Simulation summary

| compound | space group | case | functional | remark | result | expt. |
|---|---|---|---|---|---|---|
| fcc Ni | - | - | PBE | - | net moment 0.7 μB per atom | saturation moment per atom = 0.6 μB (bulk value) |
| LiNiGe2O6 | C222 | - | PBE+U | - | largest spin moment on one atom 2.140 μB | - |
| β-BiI | - | +1% biaxial strain in the (100) plane, other dimensions held | HSE06@PBE | - | calculated smallest direct gap 1.038 eV | BiI (C2/m): band gap = 0.14 eV (ARPES on cleaved) |
| Na2TaNbO6 | R3 | - | PBE | - | lattice constant a 5.548 Å; lattice constant c 13.82 Å; density 5.623 g/cm³; mean distance to the nearest neighbour 2.025 Å; longest distance from Na to its first shell of neighbours 2.603 Å | - |
| InGa3Te2Se2 | P3m1 | +2% uniaxial strain along [0001], other dimensions held | PBE+D3(BJ) | - | lowest optical phonon at the zone centre (negative if imaginary) 16.86 cm⁻¹ | - |
| Li2PtGa | F-43m | - | PBE | - | lowest optical phonon at the zone centre (negative if imaginary) 143.5 cm⁻¹ | - |
| Cu2MnGaSe4 | I-4 | +1.6% biaxial strain in the (001) plane, other dimensions held | PBE | - | density of states within about 0.2 eV of the Fermi level 0.363 states/eV per atom; spin polarisation near the Fermi level 98.46 %; largest spin moment on one atom 3.980 μB; energy relative to the unstrained cell 4.157 meV/atom; mean in-plane stress, positive in tension 1.846 GPa | - |
| YNbO4 | P2/c | started as Pc | PBE | - | volume 12 Å³ per atom | YNbO4 (C2/c): volume = 12.36 Å³/atom (diffraction) |
| TiSiO4 | Cmmm | - | WC | doubtful: it includes the strain energy of another functional's geometry | energy of formation -2.9 eV per atom | - |
| HfSi3C2Ge2 | P3m1 | - | r2SCAN+rVV10 | doubtful: it includes the strain energy of another functional's geometry | energy of formation 0.1 eV per atom | - |
| WRuCo6 | P-6m2 | - | WC | - | calculated band gap 0.0 eV | - |
| AgZn | R-3m | - | LDA | - | energy of formation 0.0 eV per atom | AgZn (Pm-3m): formation enthalpy = -13 kJ/mol |
| W2MoO9 | Cmmm | - | PBE | doubtful: it includes the strain energy of another functional's geometry | energy of formation -2.1 eV per atom | - |
| LiGaMo2O8 | P-1 | -2.4% biaxial strain in the (010) plane | r2SCAN+SOC | - | hole mass (harmonic mean over directions) 5.322 m_e | - |
| 4H-SnS2 | - | - | optB86b-vdW | - | hole mass (harmonic mean over directions) 1.415 m_e | - |
| ordered Ta0.5Nb0.5C | R-3m | - | PBEsol | - | density of states within about 0.2 eV of the Fermi level 0.365 states/eV per atom | - |